HSEsol predicts that MgCd2ZnS4 (magnesium cadmium zinc sulfide) (P-42m) has a volume per atom of 22.6 Å3/atom.
PET-MAD-S 1.6 (machine-learned potential) predicts that CdHgSTe (P3m1) (+1.5% biaxial strain parallel to (11-20)) has a volume per atom of 30.7 Å3/atom.
PBEsol gives ZrHf2N (zirconium hafnium nitride) (P4/nmm) a volume per atom of 16.9 Å3/atom.
PET-OMat-S (machine-learned potential) gives TiV2N (P4/nmm) a volume per atom of 11.8 Å3/atom.
HSE06 predicts that intermetallic Zr2MnZn (P4/mmm) (P = 7.5 GPa) has a volume per atom of 16.4 Å3/atom.
PBEsol gives intermetallic Li7Cu (Fm-3m) a volume per atom of 16.8 Å3/atom.
r2SCAN predicts that PbMgSn2Te4 (lead magnesium tin telluride) (Cmmm) has a volume per atom of 31.4 Å3/atom.
PBEsol predicts that SrCaIrGaO6 (Cm) has a volume per atom of 11.6 Å3/atom.
SevenNet-l3i5 (machine-learned potential) predicts that intermetallic Ni5AuAgIn5 (Cm) has a volume per atom of 18.2 Å3/atom.
MS0 predicts that intermetallic Ni5Au (P4/mmm) has a volume per atom of 11.6 Å3/atom.
r2SCAN+D3(BJ) predicts that C16H6Cl2N4 (P21/c) (P = 3 GPa) has a volume per atom of 9.7 Å3/atom. When C16H6Cl2N4 (P21/c) at ambient pressure is measured, the volume is 11.69 Å³/atom (296 K, diffraction).
optPBE-vdW gives intermetallic Be2SnPbBi4 (I-4) a volume per atom of 32.6 Å3/atom.
optB88-vdW gives ZrTaW2C4 (C2/m) (at 1.5 GPa) a volume per atom of 11.3 Å3/atom.
HSE06 gives Rb2LiNF6 (Fm-3m) a volume per atom of 13.2 Å3/atom.
EAM (force field) predicts that Fe2Pt3Ni7 (C2/m) has a volume per atom of 11.5 Å3/atom.
r2SCAN predicts that AgBiSb2Te4 (Fmmm) has a volume per atom of 30.5 Å3/atom.
PBEsol+D3(BJ) predicts that cubic LaAlO3 (Pm-3m) has a volume per atom of 10.6 Å3/atom. When LaAlO3 (Pm-3m) is measured, the volume is 11.08 Å³/atom (diffraction).
r2SCAN+D3(BJ) predicts that Zr5SSe9 (P3m1) (P = 3 GPa) has a volume per atom of 23.5 Å3/atom.
SevenNet-0 (machine-learned potential) predicts that TiCo2NiSi4 (titanium cobalt nickel silicide) (Pm) has a volume per atom of 12.9 Å3/atom.
SCAN+rVV10 gives intermetallic MoZn6 (Fm-3m) a volume per atom of 15.5 Å3/atom.
HSE06 predicts that Na3CrH6 (sodium chromium hydride) (C2/m) (-1.5% biaxial strain parallel to (001)) has a volume per atom of 11.1 Å3/atom.
LDA predicts that In5Al3P4Sb4 (R3m) has a volume per atom of 27.2 Å3/atom.
PBEsol predicts that Al3P2Sb (Immm) has a volume per atom of 18.3 Å3/atom.
r2SCAN predicts that CuPtNi2Al2 (Amm2) (+1.6% uniaxial strain along [001]) has a volume per atom of 12.5 Å3/atom.